tetragonal AuFe$_{2}$Pd$_{3}$(110) (P4/mmm, No. 123), slab thickness = 5.8 Å; DFT (PBEsol); maximum site-projected spin moment 3.246 Bohr magnetons
trigonal I$_{6}$KMnSb (P312, No. 149); HISS; maximum site-projected spin moment 4.747 Bohr magnetons
orthorhombic Br$_{3}$Pu (Cmcm, No. 63); rVV10; maximum site-projected spin moment 4.813 Bohr magnetons
tetragonal MnPt$_{2}$Ta (P4/mmm, No. 123); TM; maximum site-projected spin moment 2.621 Bohr magnetons
Ge$_{2}$InNaO$_{6}$ pyroxene, substitutional N impurity at the O site (2-fold site), substituted fraction x = 1/24; DFT (PBEsol) (remark: doubtful: two programs disagree under PBEsol); maximum site-projected spin moment 0.599 Bohr magnetons
monoclinic FeNbS$_{5}$ (P2$_{1}$/m, No. 11); hybrid DFT (HSE06) (remark: doubtful: the cell's symmetry or starting geometry may have kept it from a lower structure); maximum site-projected spin moment 1.456 Bohr magnetons
tetragonal OPrSbZn (P4/nmm, No. 129); HISS; maximum site-projected spin moment 1.887 Bohr magnetons
orthorhombic AgK$_{2}$Se$_{4}$V(100) (Fddd, No. 70), slab thickness = 4.4 Å; HISS; maximum site-projected spin moment 2.505 Bohr magnetons
Ba4IrO6 (R-3c); r2SCAN+rVV10; maximum site-projected spin moment 0.511 Bohr magnetons
rhombohedral CrSiTe$_{3}$ (R$\bar{3}$, No. 148), freestanding sheet, 1 layer thick; hybrid DFT (HSE06); maximum site-projected spin moment 3.441 Bohr magnetons
triclinic F$_{5}$Li$_{2}$Mn (P$\bar{1}$, No. 2); DFT (PBEsol); maximum site-projected spin moment 3.312 Bohr magnetons
monoclinic Hf$_{3}$S$_{10}$V$_{2}$ (C2/m, No. 12), freestanding sheet, 2 ML; HSE06+D3(BJ); maximum site-projected spin moment 1.108 Bohr magnetons
rhombohedral CaCr$_{2}$HfO$_{6}$ (R3, No. 146); DFT (PBEsol); maximum site-projected spin moment 2.350 Bohr magnetons
VH4O2I2 (C2/m); PBEsol+SOC; maximum site-projected spin moment 2.598 Bohr magnetons; max. abs. orbital moment on a single atom 0.019 Bohr magnetons
cubic F$_{3}$Lu (Pm$\bar{3}$m, No. 221), substitutional Hf impurity at the Lu site, substituted fraction x = 1/8; r2SCAN-L; maximum site-projected spin moment 0.567 Bohr magnetons
rhombohedral Ca$_{4}$IrO$_{6}$ (R$\bar{3}$c, No. 167); TASK; maximum site-projected spin moment 0.617 Bohr magnetons [observed: ordered moment 0.42 μB (for Ir, 4 K, neutron powder diffraction)]
orthorhombic Ag$_{2}$CrF$_{8}$Ga(010) (Cmmm, No. 65), slab thickness = 11.4 Å; hybrid DFT (HSE06); maximum site-projected spin moment 2.570 Bohr magnetons
orthorhombic NbO$_{4}$V (Pmma, No. 51); mBEEF; maximum site-projected spin moment 1.778 Bohr magnetons
triclinic IrLu$_{4}$O$_{12}$Sc$_{2}$ (P1, No. 1); mBEEF; maximum site-projected spin moment 1.579 Bohr magnetons
orthorhombic InLaO$_{3}$, substitutional Re impurity at the In site, substituted fraction x = 1/8; hybrid DFT (HSE06) (remark: doubtful: differences from other cells or methods may come from unequal k-meshes, smearings or other settings); maximum site-projected spin moment 1.225 Bohr magnetons
orthorhombic O$_{8}$Ti$_{3}$V(010) (Immm, No. 71), slab thickness = 9.7 Å; DFT (r2SCAN); maximum site-projected spin moment 0.823 Bohr magnetons
orthorhombic BiIn$_{2}$IrO$_{8}$ (Cmmm, No. 65); r2SCAN+rVV10 (remark: not the ground state); maximum site-projected spin moment 0.934 Bohr magnetons
BrCrSe, freestanding sheet; r2SCAN+rVV10; maximum site-projected spin moment 3.033 Bohr magnetons
monoclinic AlBiO$_{6}$Sr$_{2}$ (P2$_{1}$/c, No. 14), neutral missing Bi atom, simulation box of 40 atoms; DFT (r2SCAN); maximum site-projected spin moment 0.663 Bohr magnetons
wolframite-type MoNiO$_{4}$; DFT (PBEsol) (remark: not the ground state); maximum site-projected spin moment 1.476 Bohr magnetons [observed: MoNiO4 (C2/m): ordered moment 1.45 μB (for Ni, 1.5 K, neutron powder diffraction)]
NiVO4 (C2/m); hybrid DFT (HSE06); maximum site-projected spin moment 0.919 Bohr magnetons
hexagonal CsGdS$_{2}$ (P6$_{3}$/mmc, No. 194); PBEsol+SOC (remark: doubtful); maximum site-projected spin moment 6.734 Bohr magnetons; max. abs. orbital moment on a single atom 0.032 Bohr magnetons
tetragonal Sb$_{2}$U (P4/nmm, No. 129); DFT (r2SCAN); maximum site-projected spin moment 2.106 Bohr magnetons [observed: ordered moment 1.9 μB (ZrSiS type, for U)]
orthorhombic K$_{2}$Li$_{3}$NaNi$_{2}$O$_{4}$ (C222, No. 21); LDA+U; maximum site-projected spin moment 0.942 Bohr magnetons
monoclinic Ba$_{2}$O$_{9}$V$_{3}$ (P2$_{1}$, No. 4); TASK; maximum site-projected spin moment 1.092 Bohr magnetons
tetragonal NiO$_{2}$Rb$_{3}$ (P4$_{2}$/mnm, No. 136); BEEF-vdW; maximum site-projected spin moment 0.772 Bohr magnetons
monoclinic ITeV (P2$_{1}$/m, No. 11), freestanding sheet, 1 layer thick; DFT-LDA; maximum site-projected spin moment 1.872 Bohr magnetons